crystal	space group	experimental value	theory	volume [Å³ per atom]
tetragonal Li2NiSi2	No. 141	-	r2SCAN	13.0
monoclinic InSb2S4I	No. 12	-	r2SCAN+rVV10	25.5
orthorhombic CaSnI4	No. 51	-	optB86b-vdW	40.8
monoclinic SBr3Cl	No. 7	-	r2SCAN+rVV10	30.2
SrAlSn	P63mc	-	r2SCAN	29.5
orthorhombic TlCa2SbTe4	No. 65	-	rev-vdW-DF2	32.9
orthorhombic Hg2BOF3	No. 62	-	r2SCAN+rVV10	15.4
LiBH4	F-43m	-	r2SCAN+rVV10	8.1
monoclinic sodium amide	No. 15	NaNH2 (Fddd): volume 11.79 Å³/atom (diffraction)	r2SCAN+D3	8.8
r-boron nitride	-	BN (F-43m): volume 5.91 Å³/atom (diffraction)	r2SCAN	9.3
trigonal CdB21N21	No. 143	-	r2SCAN+D4	11.7
tetragonal LiLaSbAs	No. 129	-	r2SCAN+rVV10	23.8
ScIrPd2H2	I4/mmm	-	PBEsol	11.1
LiBePO4	Pnn2	-	r2SCAN+rVV10	11.1
RbPb4CuTe5	I-4	-	r2SCAN	34.5
monoclinic CaHf2S4	No. 10	-	r2SCAN+rVV10	21.1